Lattice constant c: theory against experiment

Tl2S (P-3m1)
- calculated, r2SCAN: 6.307 Å
- experiment: 6.063 Å (diffraction)

NaMgAs (P4/nmm)
- calculated, PBEsol: 7.127 Å
- calculated, r2SCAN: 7.107 Å
- calculated, PBE: 7.175 Å
- experiment: 7.13 Å (diffraction)
- experiment: 7.138 Å

Hg3AsS4Br (P63mc)
- calculated, PBE0: 10.07 Å
- calculated, PBE: 10.27 Å
- calculated, LAK: 9.714 Å
- calculated, HSEsol: 9.437 Å
- calculated, HSE06: 10.03 Å
- calculated, LDA: 8.935 Å
- calculated, r²SCAN0: 9.662 Å
- calculated, vdW-DF3-opt2: 9.215 Å
- experiment: 9.364 Å (hexagonal)
- experiment: 9.347 Å (single crystal, 293 K, single-crystal X-ray diffraction)

LiCrS2 (P-3m1)
- calculated, LDA: 5.81 Å
- experiment: 6.02 Å (filled CdI2 type)
- experiment: 6.037 Å